Calculated properties

GFN1-xTB (tight binding) run on indium nitride finished: bulk modulus B0 = 77 GPa [measured: bulk modulus 126 GPa (powder)]
GFN1-xTB (tight binding) run on GaAl5PAs5 (Cm) finished: bulk modulus B0 = 66 GPa
MACE-MPA-0 (machine-learned potential) run on Fe2PtPd (P4/mmm) finished: bulk modulus B0 = 186 GPa
MACE-MPA-0 (machine-learned potential) run on CdMnSe2 (R-3m) finished: bulk modulus B0 = 64 GPa
PET-MAD-S 1.6 (machine-learned potential) run on ZrSiC2 (P3m1) finished: bulk modulus B0 = 163 GPa
PET-OMAD-S (machine-learned potential) run on LiSb (P4/mmm) finished: bulk modulus B0 = 40 GPa
Stillinger-Weber (force field) run on Hg4SSe3 (Cm) finished: bulk modulus B0 = 55 GPa
WC run on WZ indium arsenide finished: bulk modulus B0 = 56 GPa [measured: InAs (cubic, F-43m): bulk modulus 58 GPa]
PET-OMat-S (machine-learned potential) run on PtNiGe (Pmn21) finished: bulk modulus B0 = 152 GPa
MACE-MPA-0 (machine-learned potential) run on SnSiO4 (Cmmm), constrained to the SnGeO4 lattice finished: bulk modulus B0 = 145 GPa
SevenNet-0 (machine-learned potential) run on BaMnAu2 (P4/mmm) finished: bulk modulus B0 = 50 GPa
MACE-MPA-0+D3(BJ) (machine-learned potential) run on HfZr2SnO8 (C222) finished: bulk modulus B0 = 159 GPa